DFT results

Formula & Space group & Functional & Result & measured \\
\hline
Cu2ZnSiS4 & Pmn21 & DD-RSH-CAM with spin-orbit coupling & calculated Eg^dir − Eg (DD-RSH-CAM) 0.00 eV & - \\
skutterudite cobalt triarsenide & - & r²SCAN & bulk modulus K 124 GPa & bulk modulus = 101 GPa (skutterudite) \\
CrO4Se & Pm & r²SCAN & maximum magnetic moment on an individual atom 2.34 μ_B; magnetization 0.00 T; energy of the lowest non-ferromagnetic order relative to the ferromagnetic state -4 meV per magnetic atom & - \\
Al3C4Hf2 & P6_3/mmc & GGA-PBE & elastic shear modulus 154.8 GPa; elastic modulus 367 GPa & - \\
SrCaCu4S4 & P-3m1 & r²SCAN & electronic contribution to the dielectric constant from r2SCAN 7.46 & - \\
Heusler GaNi2Ti & - & r²SCAN & theoretical density 7.87 g/cm^3; E_coh 4.76 eV/atom; density of states at the Fermi energy 0.84 per eV per atom & - \\
B2CaNiRu2 & Cmmm & r²SCAN & enthalpy of formation -0.37 eV/atom & - \\
spinel CdLu2S4 & - & HSE & calculated energy gap 2.14 eV & band gap = 2.5 eV (powder, 300 K, optical) \\
MgPRb & P4/nmm & r2SCAN+rVV10 & V/N 26.3 A^3/atom & - \\
As4EuFe4K & P4/mmm & r²SCAN & elastic shear modulus 26.9 GPa; elastic modulus 66 GPa & - \\
In2Po2Se & Cc & r2SCAN+rVV10 & V/N 35.4 A^3/atom & - \\
As2Fe3Li & P4mm & r²SCAN & V/N 13.7 A^3/atom & - \\
AsP2Th4 & I-42d & r²SCAN & net spin moment 0.00 μB per atom & - \\
I4KNi & P-1 & GGA-PBE & maximum magnetic moment on an individual atom 0.54 μ_B; magnetization 0.00 T; unsigned degree of spin polarisation at EF 4 % & - \\
CoFe2Ir & Fm-3m & GGA-PBE & V/N 12.8 A^3/atom & - \\
manganous acid & Ama2 & r2SCAN+U & theoretical density 3.44 g/cm^3; decomposition energy (negative if stable) 127 meV per atom & MnO(OH)2 (amorphous): density = 2.58 g/cm³ \\